PbSe2 (I4/mcm): theory against experiment

Lattice constant c. Calculations give 7.738 Å with PBEsol and 7.804 Å with r2SCAN. In the lab it is 7.703 Å (powder X-ray diffraction).

Lattice constant a. Calculations give 6.373 Å with PBEsol and 6.477 Å with r2SCAN. Measurements give 6.427 Å (powder X-ray diffraction).